{"compound": "trigonal BaMgPd₂Zn₂ intermetallic", "space_group": "No. 164", "system": "biaxially strained by -0.5% in the (11-20) plane", "method": "PET-OMat-S (machine-learned potential)", "lowest zone-centre optic mode frequency (negative when imaginary) [cm^-1]": 59.39}
{"compound": "rhombohedral calcium titanate", "space_group": "No. 161", "method": "DFT (PBEsol)", "lowest zone-centre optic mode frequency (negative when imaginary) [cm^-1]": 111.6, "orientationally averaged electronic relative permittivity εr,∞": 5.773, "static refractive index n(0) averaged over directions": 2.403, "ne − no": -0.095, "lab value": "CaTiO3 (Pnma): electronic permittivity 5.7 (single crystal, infrared reflectivity fit); CaTiO3 (perovskite, Pnma): refractive index 2.34 (at 589 nm), size of the birefringence 0.017 (at 589 nm)"}
{"compound": "TlGeI3", "space_group": "R-3", "system": "on the lattice of TlSnI3", "method": "HISS", "lowest zone-centre optic mode frequency (negative when imaginary) [cm^-1]": 14.31}
{"compound": "tetragonal titanium aluminum carbide (TiAlC₂)", "space_group": "No. 123", "method": "BEEF-vdW", "lowest zone-centre optic mode frequency (negative when imaginary) [cm^-1]": 212.0}
{"compound": "full-Heusler Co₂FeAl", "system": "biaxially strained by -3% in the (001) plane", "method": "EAM (force field)", "lowest zone-centre optic mode frequency (negative when imaginary) [cm^-1]": 192.2}
{"compound": "cubic titanium trialuminide", "space_group": "No. 221", "system": "using the TiRu₃ cell parameters", "method": "DFT (PBEsol)", "lowest zone-centre optic mode frequency (negative when imaginary) [cm^-1]": 309.5}
{"compound": "In2Al2NAs3", "space_group": "P-4m2", "method": "r2SCAN meta-GGA", "lowest zone-centre optic mode frequency (negative when imaginary) [cm^-1]": 61.70}
{"compound": "ReMoS3Te", "space_group": "P3m1", "system": "at 1.5 GPa", "method": "rVV10", "lowest zone-centre optic mode frequency (negative when imaginary) [cm^-1]": 27.44}